DFT results

1. Tl2GeO3 (Cmc21): r²SCAN average volume per atom 18.8 Å³/atom
2. Hf2ZnC (P63/mmc): r²SCAN average volume per atom 16.3 Å³/atom
3. hexagonal Ge2Sb2Te5 (P-3m1): HSE06+D3 average volume per atom 29.3 Å³/atom
4. La3Pd4Ge4 (Immm): r²SCAN average volume per atom 21.4 Å³/atom
5. Nb3O (R-3c): r²SCAN average volume per atom 14.9 Å³/atom
6. K2NaAlAs2 (Ibam): r²SCAN+rVV10 average volume per atom 26.5 Å³/atom
7. BaLa2O2 (I4/mmm), spin-unpolarized: r²SCAN average volume per atom 34.8 Å³/atom
8. GeTe3 (Pmm2): HSEsol average volume per atom 29.1 Å³/atom
9. PbTe2 (I4/mcm): r²SCAN average volume per atom 33.8 Å³/atom
10. Sc2(SO4)2(SeO4) (Pc): r²SCAN+rVV10 average volume per atom 13.8 Å³/atom
11. La4Zn2O (I4/mmm): r²SCAN average volume per atom 26.9 Å³/atom
12. Cu3Au13 (Amm2): r²SCAN average volume per atom 16.5 Å³/atom
13. FeAu4 (I4/m): r²SCAN average volume per atom 16.7 Å³/atom
14. Ta2VO6 (P42/mnm): r²SCAN+U average volume per atom 11.6 Å³/atom; vs measured: volume = 11.05 Å³/atom (diffraction)
15. Ba2CuUO6 (I4/m): r²SCAN+U average volume per atom 14.9 Å³/atom
16. YCrB4 (Pbam): revTPSS average volume per atom 9.6 Å³/atom; vs measured: volume = 9.87 Å³/atom (diffraction)
17. MgNi2F6 (P-31m): r²SCAN+U average volume per atom 10.8 Å³/atom
18. V4SiN3 (Cmcm): r²SCAN average volume per atom 10.1 Å³/atom
19. Y4InTe3 (Cmmm): r²SCAN+rVV10 average volume per atom 29.5 Å³/atom
20. Ti2Mo2C3 (R-3m): r²SCAN average volume per atom 11.1 Å³/atom
21. BaNb6O16 (Amm2): r²SCANh average volume per atom 13.1 Å³/atom
22. Cd4BeSe5 (I-4): r²SCAN+rVV10 average volume per atom 25.6 Å³/atom
23. HfZr2N (P63/mmc): r²SCAN average volume per atom 17.8 Å³/atom
24. Cu2SnTeS2 (Imm2): r²SCAN average volume per atom 22.6 Å³/atom